How well do first-principles methods describe FeP3O9 (Cc)?

Volume. Calculations give 12.26 Å³/atom with r2SCAN+U. Experiment gives 12.08 Å³/atom (diffraction).